Computed values

1. Mg2Cd2HgSeTe4 in Cm: DSH computed smallest valence-to-conduction band gap at the same k-point 2.005 eV
2. YAlO3 in R-3, No. 148: hybrid DFT (HSE06) computed smallest valence-to-conduction band gap at the same k-point 6.519 eV
3. chalcopyrite ZnGeN2: DFT (LDA) computed smallest valence-to-conduction band gap at the same k-point 1.839 eV; vs expt.: ZnGeN2 (Pna21): band gap 3.2 eV (powder, diffuse reflectance at room temperature)
4. w-BAs, at 12 gigapascals: hybrid DFT (HSE06) computed smallest valence-to-conduction band gap at the same k-point 3.423 eV; vs expt.: BAs (zinc blende, F-43m) at ambient pressure: smallest direct gap 4.12 eV (300 K, spectroscopic ellipsometry)
5. SnPb4S5 in I4/mmm, No. 139: HSEsol computed smallest valence-to-conduction band gap at the same k-point 0.220 eV
6. Na2HfI6 in R-3: evGW0@r2SCAN computed smallest valence-to-conduction band gap at the same k-point 4.344 eV
7. VCu2NaSe4 in P-42m, No. 111: mBJ computed smallest valence-to-conduction band gap at the same k-point 1.289 eV
8. WMnFeAl in F-43m, +1% biaxial strain in the (001) plane: hybrid DFT (HSE06) (remark: doubtful) computed smallest valence-to-conduction band gap at the same k-point 0.481 eV
9. Sr4As2BrI in R-3m, No. 166: DFT (LDA) computed smallest valence-to-conduction band gap at the same k-point 1.282 eV
10. K2PdO2 in Cmc21: hybrid DFT (HSE06) computed smallest valence-to-conduction band gap at the same k-point 3.477 eV
11. AlGa2As3 in P3m1, No. 156: GLLB-SC computed smallest valence-to-conduction band gap at the same k-point 1.420 eV
12. M'-type TaYO4, (010) biaxial strain, ε = -1.5%: DFT (r2SCAN) computed smallest valence-to-conduction band gap at the same k-point 4.981 eV; vs expt.: unstrained TaYO4 (C2/c): band gap 5.0 eV (transmittance)
13. LuLi2O6Cl in R-3, No. 148, at 8 gigapascals: hybrid DFT (HSE06) computed smallest valence-to-conduction band gap at the same k-point 4.232 eV
14. Ga2Mg3O6 in R3m, No. 160, keeping the Mg3In2O6 lattice: DFT (r2SCAN) computed smallest valence-to-conduction band gap at the same k-point 2.303 eV
15. Sb2Se2Te in R3m, +1.2% uniaxial strain along [1-100]: HSE06+D3(BJ) computed smallest valence-to-conduction band gap at the same k-point 0.425 eV, strain-induced change in total energy 0.698 meV per atom, axial stress under uniaxial loading (tensile positive) 0.874 GPa
16. PbAg2I4 in C2/m, No. 12: DD-RSH-CAM computed smallest valence-to-conduction band gap at the same k-point 3.768 eV
17. Al4Te2SeS in R3m, No. 160: HISS computed smallest valence-to-conduction band gap at the same k-point 2.736 eV
18. In5As2Sb3 in Imm2, No. 44, under biaxial strain of -4.5% in the (001) plane, other dimensions fixed: hybrid DFT (HSE06) computed smallest valence-to-conduction band gap at the same k-point 0.443 eV, strain-induced change in total energy 50.41 meV per atom, average of the two in-plane principal stresses (tension taken as positive) -6.154 GPa; vs expt.: unstrained InAs0.4Sb0.6 (alloy, F-43m): optical gap 0.1 eV (298 K, approximate composition of gap minimum; may be raised by Moss-Burstein shift, optical absorption)
19. AgCl in P63/mmc, No. 194: DFT (r2SCAN) computed smallest valence-to-conduction band gap at the same k-point 2.020 eV; vs expt.: AgCl (Fm-3m): smallest direct gap 5.15 eV (single crystal, direct transition at zone centre)
20. AlBN2 in R3m, No. 160, uniaxially strained by +1.5% along [0001], zero transverse strain: AM05 computed smallest valence-to-conduction band gap at the same k-point 3.675 eV
21. MgCu2SiS4 in I-42m, +2.25% biaxial strain in the (001) plane: mBEEF computed smallest valence-to-conduction band gap at the same k-point 2.227 eV; vs expt.: unstrained MgCu2SiS4 (Pmn21): optical gap 3.2 eV (at an unstated temperature, by diffuse reflectance)
22. GeSn2S6 in R-3, No. 148: r2SCAN+rVV10 computed smallest valence-to-conduction band gap at the same k-point 1.609 eV
23. BiLi2CsBr6 in R-3, No. 148, (10-10) biaxial strain, ε = -1%: HSE03 computed smallest valence-to-conduction band gap at the same k-point 4.090 eV
24. LiLaO2 in R-3m, No. 166: hybrid DFT (HSE06) computed smallest valence-to-conduction band gap at the same k-point 4.858 eV